At the EAM (force field) level, niobium metal (biaxially strained by +1.5% in the (001) plane) shows a volume of 18.4 Å³/atom. Experiment gives unstrained Nb (Im-3m) a volume of 18.07 Å³/atom (diffraction).
According to MACE-MPA-0+D3(BJ) (machine-learned potential), Al₂AgCuSe₄ in I4̄ (biaxially strained by -1% in the (001) plane) has a volume of 22.7 Å³/atom.
According to SevenNet-l3i5 (machine-learned potential), zinc telluride has a volume of 29.6 Å³/atom. In experiments on it, the volume is 28.22 Å³/atom (diffraction).
At the PET-MAD-S 1.6 (machine-learned potential) level, M'-LuTaO4 in P2/c (-1% uniaxial strain along [010]) shows a volume of 11.7 Å³/atom. Measurements on unstrained LuTaO4 (P2/c) find a volume of 11.92 Å³/atom (diffraction).
At the revPBE+D3 level, GaSBr in Pmmn (-3.6% [010] uniaxial strain) shows a volume of 23.2 Å³/atom.
At the PBEsol level, In₅IrLa in P4/mmm (biaxially strained by +0.8% in the (001) plane) shows a volume of 23.8 Å³/atom.
According to PBEsol, calcite-type aluminium orthoborate has a volume of 8.0 Å³/atom. Experiment gives it a volume of 7.91 Å³/atom (diffraction).
According to PET-OMat-S (machine-learned potential), WTaO₅ in Pmma has a volume of 12.8 Å³/atom.
According to rev-vdW-DF2, Ge₂SSe in P2₁/m has a volume of 22.2 Å³/atom.
According to PET-OMat-S (machine-learned potential), tungsten dinitride in P6₃/mmc (+1.2% [0001] uniaxial strain) has a volume of 9.8 Å³/atom. Experimentally, unstrained WN2 (R-3m) has a volume of 13.18 Å³/atom (diffraction).
According to LDA, elemental silver has a volume of 16.0 Å³/atom. Experiment gives Ag (Fm-3m) a volume of 17.05 Å³/atom (293 K, diffraction).
At the PBE+D3(BJ) level, CdHgCl4 in P-4m2 shows a volume of 26.4 Å³/atom.